Computed values

Within HSE06@PBE, monoclinic IInMgSe$_{2}$ [P2/m] is found to have a calculated E$_{g}$ (direct) of 1.465 eV.
Within r²SCAN, monoclinic GeO$_{4}$Ti [P2$_{1}$/c] (lattice fixed to that of GeSiO$_{4}$) is found to have a calculated E$_{g}$ (direct) of 2.621 eV.
brookite TiO2 [Pbca] was studied in WC, where its calculated E$_{g}$ (direct) equals 2.245 eV. Experimentally, it has a band gap of 3.2 eV (brookite).
Within GGA-PBEsol, tetragonal In$_{2}$CH$_{2}$ [I$\bar{4}$m2] is found to have a calculated E$_{g}$ (direct) of 1.071 eV.
Within GW (G0W0 from PBE), rock salt PbS (+1.2% [001] uniaxial strain) is found to have a calculated E$_{g}$ (direct) of 0.639 eV. In the lab, unstrained PbS (rocksalt, Fm-3m) shows a smallest direct gap of 0.41 eV (300 K).
Within PBE0, orthorhombic AlIn$_{2}$P$_{2}$Sb [Imm2] ((001) in-plane biaxial strain of -1%) is found to have a calculated E$_{g}$ (direct) of 1.780 eV.
Within GGA-PBE, rhombohedral HLiNb$_{2}$O$_{6}$ [R3] (under an applied pressure of 1.5 GPa) is found to have a calculated E$_{g}$ (direct) of 3.248 eV.
Within GGA-PBEsol, ferruccite (NaBF4) [Cmcm] (+2% biaxial strain in the (001) plane) is found to have a calculated E$_{g}$ (direct) of 7.829 eV.
Within r²SCAN+rVV10, rhombohedral AsAuBiBr [R3m] is found to have a calculated E$_{g}$ (direct) of 1.065 eV.
Within GGA-PBEsol, cristobalite-like GeSe$_{2}$ [I$\bar{4}$2d] is found to have a calculated E$_{g}$ (direct) of 1.304 eV. As measured, GeSe2 (P21/c) has a band gap of 2.5 eV (crystalline).
Ga2AlN3 [P3m1] (P3m1 order with 17% unlike pairs) was studied in PW91, where its calculated E$_{g}$ (direct) equals 2.411 eV. In experiments on Ga2AlN3 (alloy, P63mc), the band gap is 4.09 eV (film, photoluminescence peak).
Within GW (G0W0 from PBE), trigonal SSeSn [P$\bar{3}$m1] ((0001) in-plane biaxial strain of +0.5%) is found to have a calculated E$_{g}$ (direct) of 1.674 eV.
trigonal AlGeHSr [P3m1] was studied in GW (G0W0 from PBE), where its calculated E$_{g}$ (direct) equals 1.711 eV.
Within GGA-PBE, trigonal ordered Ga$_{0.5}$Al$_{0.5}$N [P3m1] ((10$\bar{1}$0) in-plane biaxial strain of -2.4%) is found to have a calculated E$_{g}$ (direct) of 2.768 eV.
AlAs ((001) in-plane biaxial strain of -4.5%) was studied in GGA-PBEsol, where its calculated E$_{g}$ (direct) equals 2.023 eV. In experiments on unstrained AlAs (zinc blende, F-43m), the smallest direct gap is 3.03 eV (300 K).
SiGeP2O [P21] (+1% biaxial strain in the (010) plane) was studied in HSE06@PBE, where its calculated E$_{g}$ (direct) equals 2.295 eV.
Within HSE06@PBE, monoclinic S$_{5}$SnW [C2] (applied [010]–[100] shear of +1.5%) (remark: doubtful: the cells may differ in a second way, such as a distortion that only some of them made, so their differences needn't come from the stated change) is found to have a calculated E$_{g}$ (direct) of 1.111 eV.
InGaPAs [P3m1] was studied in PBEsol+D3(BJ) (remark: doubtful: the gap is so narrow that the bands may be crossed or inverted), where its calculated E$_{g}$ (direct) equals 0.032 eV.
LiNbO3-type LiO$_{3}$Ta (+1% [11$\bar{2}$0] uniaxial strain) was studied in PBE0@PBE, where its calculated E$_{g}$ (direct) equals 6.313 eV. Experiment gives unstrained LiO3Ta (R3c) a smallest direct gap of 4.9 eV (298 K).
orthorhombic O$_{3}$SeZn [Pbca] (+2.25% [100] uniaxial strain) was studied in GGA-PBE (remark: doubtful: the k-points may have missed a band edge, or a crossing of bands), where its calculated E$_{g}$ (direct) equals 4.120 eV.
Within revPBE, trigonal Mg$_{2}$S$_{5}$SeZn$_{4}$ [P3m1] is found to have a calculated E$_{g}$ (direct) of 1.903 eV.
trigonal ordered Cd$_{0.5}$Zn$_{0.5}$Te [P3m1] was studied in HSE06@PBE, where its calculated E$_{g}$ (direct) equals 1.460 eV.
Within HSE06@PBE, monoclinic ordered Ge$_{0.25}$Si$_{0.75}$O$_{2}$ [C2] ((001) in-plane biaxial strain of -2.25%) is found to have a calculated E$_{g}$ (direct) of 6.635 eV.
GaN was studied in B3LYP, where its calculated E$_{g}$ (direct) equals 3.625 eV. In experiments on it, the band gap is 3.36 eV (300 K, direct).
Within vdW-DF-cx, P-AuBr (-3% [100] uniaxial strain) is found to have a calculated E$_{g}$ (direct) of 1.428 eV.
orthorhombic BaILuO$_{2}$ [Cmcm] (lattice fixed to that of BaBiO$_{2}$I) was studied in GGA-PBEsol, where its calculated E$_{g}$ (direct) equals 2.734 eV.
tetragonal Ge$_{5}$HfN$_{8}$ [I$\bar{4}$] was studied in HSE06@PBE, where its calculated E$_{g}$ (direct) equals 2.752 eV.
hexagonal ordered Sc$_{0.5}$In$_{0.5}$N [P$\bar{6}$m2] (+3.6% [0001] uniaxial strain, lateral dimensions fixed) was studied in r²SCANh, where its calculated E$_{g}$ (direct) equals 1.466 eV.
Within r²SCAN+D3(BJ), antifluorite Li$_{2}$Se [Fm$\bar{3}$m] is found to have a calculated E$_{g}$ (direct) of 4.169 eV.
GaAl2B3N6 [P3m1] (+4.5% shear strain between [11-20] and [1-100]) was studied in GGA-PBEsol, where its calculated E$_{g}$ (direct) equals 3.381 eV.
trigonal C$_{6}$Si$_{5}$Sn [P3m1] was studied in HSE06@PBE, where its calculated E$_{g}$ (direct) equals 3.387 eV.
Within PBE+D3(BJ), cristobalite O$_{2}$Si [P4$_{1}$2$_{1}$2] is found to have a calculated E$_{g}$ (direct) of 5.644 eV. Experimentally, O2Si (P42/mnm) has an optical gap of 8.75 eV (single crystal, 290 K, optical absorption threshold).